DFT results

According to LDA, a neutral C-site vacancy (site 3 of 3) in moissanite-6H (SiC) (48-atom supercell) has a theoretical widest band gap in the vicinity of the Fermi level of 0.627 eV and a theoretical energy of the lowest unoccupied state relative to the highest occupied state of 0.084 eV. In experiments on undoped SiC (6H, P63mc), the band gap is 2.86 eV (300 K).
According to PET-OMat-S (machine-learned potential), Al4AsP2Sb (Cm) has a volume per atom of 23.6 A^3/atom.
At the revPBE+D3 level, N-site S (site 4 of 4) in Si2GeN4 (P21/m) (1 out of 16) (remark: doubtful: it includes the strain energy of another functional's geometry) shows a substitutional energy of 4.00 eV.
According to r2SCAN+D4, P substituting for O in montroydite (HgO) (Pnma) (1 in 16) has a total spin moment per cell of 1 Bohr magnetons and a largest local magnetic moment (spin contribution) of 0.292 Bohr magnetons.
According to PBEsol, O substituting for N in TaN (P-3m1) (under -1.5% of biaxial strain in the (0001) plane, 1 in 18) has a substitutional energy of -1.07 eV.
According to PBEsol, GaAl2In5Te8 (C2) has a ΔH_f of -0.28 eV atom⁻¹.
According to PBE, the (110) surface of L10 NiFe (P4/mmm) (7.1 Å film) has a work function φ of 4.57 eV.
According to PET-OMat-S (machine-learned potential), Te-site P (site 3 of 8) in Mo3ZrTe8 (Pm) (1 out of 16) (remark: doubtful: it includes the strain energy of another functional's geometry) has a substitutional energy of 0.28 eV.
At the PBE level, a neutral Si-site vacancy (site 4 of 8) in GeSi8C3 (Cm) (relative to the pure elements, supercell of 36 atoms) shows a defect formation enthalpy ΔH_f of 0.12 eV.
At the LDA level, Sn substituting for Al in wurtzite AlN (P63mc) (1 in 18) shows a total spin moment per cell of 0.926 Bohr magnetons and a largest local magnetic moment (spin contribution) of 0.144 Bohr magnetons.
According to PBE, a (11-20)-oriented Pb2SeTe surface (R-3m) (9.0 Å thick layer) has a surface energy per unit area of 0.23 J/m^2.
At the rVV10 level, As-site S in Sn2AsPCl2 (Pm) (doped with 25% sulfur) shows a theoretical widest band gap in the vicinity of the Fermi level of 1.055 eV and a theoretical energy of the lowest unoccupied state relative to the highest occupied state of 0.000 eV.
According to HSE06@PBE, the (100) surface of alpha-PbO2-type GeO2 (Pbcn) (6.6 Å film) has an ionization energy of 9.77 eV.
At the PBE+D4 level, Cs2O6BrCl (Cm) shows a direction-averaged hole mass m_h (harmonic mean) of 2.808 m_0.
At the PBE level, hcp Cd (P63/mmc) (remark: doubtful) shows a density of states within about 0.2 eV of the Fermi energy of 0.259 states/eV per atom and a mean carrier speed at the Fermi energy of 12.93 10⁵ m/s.
At the PBE level, a neutral Pb interstitial in Au4PbBi (F-43m) (24-atom cell) shows a density of states within about 0.4 eV of the Fermi energy of 0.304 states/eV per atom.
At the LDA level, Ge5SiN8 (Pm) shows a theoretical widest band gap in the vicinity of the Fermi level of 2.588 eV and a theoretical energy of the lowest unoccupied state relative to the highest occupied state of 2.588 eV.
At the PBE level, a (001)-oriented ZnMg2O3 surface (Immm) (18.1 Å thick layer) shows an ionization energy of 4.41 eV.
According to PBE+D3(BJ), Ga-site Si (site 4 of 4) in Ga4TeSe3 (P3m1) (doped with 6.25% silicon) has a unit-cell parameter a of 3.865 Å, a length of lattice vector c of 15.98 Å, a mean distance between the dopant and its 4 nearest neighbours of 2.400 Å and a volume change per atom of -0.366 %.
At the PBEsol level, AlIn2GaO6 (R3) shows a theoretical band-gap energy of 2.04 eV.
According to PET-OMat-S (machine-learned potential), Ti-site Sn in TiHfN2 (Pmmn) (1 out of 8) has a substitutional energy of 6.31 eV.
According to PBEsol, HgCdMgTe3 (Imm2) (remark: without LO-TO splitting) has a highest optical phonon frequency at Γ of 257 cm-1.
According to PBEsol, orthorhombic PdSi has a ΔH_f of -0.63 eV atom⁻¹. As measured, it has a formation enthalpy of -54 kJ/mol.
According to PBEsol, a (110)-oriented FeRuTaSc surface (P4mm) (8.7 Å thick layer) has a total magnetic moment per atom of 0.11 μB/atom.
At the PBE level, the (001) surface of rock-salt ZrN (Fm-3m) (6.8 Å film) shows a density of states within about 0.2 eV of the Fermi energy of 0.320 states/eV per atom.
According to r2SCAN, Al6P3SbAs2 (Pm) has an avg. distance from As to its 4 NNs of 2.465 Å and an avg. distance from Sb to its 4 NNs of 2.592 Å.
At the SevenNet-0 (machine-learned potential) level, Heusler Co2FeGe (Fm-3m) shows a ΔH_f of -0.21 eV atom⁻¹. Measurements on it find a formation enthalpy of -46 kJ/mol (give or take 0.022, at 298 K, by direct synthesis calorimetry).
At the PBEsol level, a neutral Se vacancy (site 3 of 3) in Pb2Sn4S3Se3 (Pm) (24-atom cell, from the pure elements) shows a defect formation enthalpy ΔH_f of 2.28 eV.
At the r2SCAN+rVV10 level, a (100)-oriented TaVO4 surface (I-4m2) (7.7 Å thick layer) (remark: doubtful: it includes the strain energy of another functional's geometry) shows a surface energy per unit area of 1.18 J/m^2.
According to PBE, neutral interstitial F in InSc7N8 (Cmmm) (32-atom supercell) has a largest displacement of a host atom of 0.308 Å.
According to PBE, a two-dimensional structure of PtHf4S8TeSe has an ionization energy of 5.10 eV.
At the PET-OMat-S (machine-learned potential) level, Au2As2P (C2/m) shows a bulk elastic modulus of 64 GPa.